Computed values

CdInGaS4 [P222] | HSE06 | calculated lowest direct bandgap 2.604 eV; vs experiment: CdInGaS4 (phase not stated): smallest direct gap 2.85 eV (single crystal, 77 K, optical absorption edge)
CrBr3, 2D slab | r2SCAN | VBM depth below vacuum 7.0 eV
BP [R3m] | rVV10 | G_Hill 43.84 GPa | Young's modulus (Voigt–Reuss–Hill average) 108.2 GPa | elastic constant C11 389.6 GPa | elastic constant C12 102.2 GPa | elastic constant C13 -0.57 GPa; vs experiment: BP (F-43m): shear modulus 136 GPa, Young's modulus 362 GPa (polycrystal, nanoindentation)
Mg2AsBr [R3m] | PET-MAD-S 1.6 (machine-learned potential) | lowest optical-branch frequency at the BZ center (negative for an imaginary mode) 49.29 cm^-1